First-principles data

HSE06 run on MoCuAl2 in P4/mmm, neutral Cu vacancy (V_{Cu}), 32-atom supercell finished: density of electronic states g(E) within roughly 0.4 eV on either side of the Fermi level = 0.263 states/eV per atom, spin polarisation near the Fermi level = 34.82 %, largest local magnetic moment (spin contribution) = 0.665 μB
PBEsol run on stannite Cu2HgGeS4 in I-42m finished: atomic volume = 19.5 Å³ per atom; vs experiment: volume = 19.84 Å³/atom (diffraction)